DFT results

Experiment gives BaTiO3 (tetragonal, P4mm) a smallest direct gap of 3.13 eV (single crystal, 298 K, from k^2 extrapolation, optical absorption edge). rhombohedral BaTiO3 in R3m was studied in GW (G0W0@PBE), where its calculated Eg^dir equals 4.063 eV. Experiment gives CdF2 (Fm-3m) at ambient pressure a smallest direct gap of 8.7 eV. fluorite CdF2 (at a pressure of 10 GPa) was studied in GW (G0W0@PBE), where its calculated Eg^dir equals 6.633 eV. Si2GeSn in No. 115 (-1% equibiaxial strain in (001)) was studied in WC (remark: doubtful: the gap is so narrow that the bands may be crossed or inverted), where its calculated Eg^dir equals 0.217 eV. Within GW (G0W0@PBE), MgBe2N2 in No. 164 (-1% strain applied along the [0001] axis) is found to have a calculated Eg^dir of 6.925 eV. Within r2SCAN, NaN3 in R-3m (at 6 GPa) is found to have a calculated Eg^dir of 4.613 eV. Measurements on Li3Sb (Fm-3m) find a smallest direct gap of 3.1 eV (film, optical). cubic Li3Sb (at a pressure of 3 GPa) was studied in LDA, where its calculated Eg^dir equals 2.784 eV. Measurements on MgO (rock-salt, Fm-3m) find a band gap of 7.8 eV (approximate). wurtzite MgO in No. 186 was studied in HSE06@PBE, where its calculated Eg^dir equals 5.062 eV. Within MS2, GaBAs2 in P-4m2 (+1.2% biaxial strain in the (001) plane) is found to have a calculated Eg^dir of 0.970 eV. K4CdSb2 in No. 166 was studied in PBE0@PBE, where its calculated Eg^dir equals 2.020 eV. In the lab, CsBr (CsCl type, Pm-3m) at ambient pressure shows a band gap of 7.3 eV (mostly low-temperature values). Within PBE, CsCl-type CsBr in Pm-3m (at 4 GPa) is found to have a calculated Eg^dir of 4.718 eV. GaAlN2 in No. 160 (-0.5% strain applied along the [1-100] axis) was studied in PBE+D3(BJ), where its calculated Eg^dir equals 2.682 eV. LiZnP in F-43m was studied in LDA, where its calculated Eg^dir equals 1.500 eV. As measured, unstrained AgInO2 (3-layer polytype, R-3m) has a smallest direct gap of 3.0 eV (powder, diffuse reflectance). Within HSE06@PBE, delafossite AgInO2 in No. 166 (+4.5% equibiaxial strain in (0001)) is found to have a calculated Eg^dir of 2.492 eV. Experimentally, FeSi (P213) has a smallest direct gap of 0.07 eV (cubic FeSi (B20), single crystal, 7 K, spectroscopic ellipsometry). Within HSE03, ε-FeSi in P213 (remark: doubtful: the step to a band edge, which was taken from another method's bands, may not hold here) is found to have a calculated Eg^dir of 1.179 eV. GeSi3 in Fmm2 was studied in r2SCAN, where its calculated Eg^dir equals 0.547 eV. Experimentally, unstrained BAs (zinc blende, F-43m) has a smallest direct gap of 4.12 eV (300 K, spectroscopic ellipsometry). cubic BAs (+1.5% equibiaxial strain in (001)) was studied in GW (G0W0@PBE), where its calculated Eg^dir equals 3.839 eV.